Calculated properties

Task: estimate the r2SCAN0 result for aragonite CaCO3 [Pnma].
Answer: ε_inf 2.60
In the lab, CaCO3 (R-3c) shows an electronic permittivity of 2.17 (along c, infrared reflectance).

Q: What does r2SCANh give for orthorhombic OsSb2 [No. 58] (on the r2SCAN structure)?
A: The theoretical E_gap is 0.92 eV.
In the lab, OsSb2 (Pnnm) shows a band gap of 0.2 eV.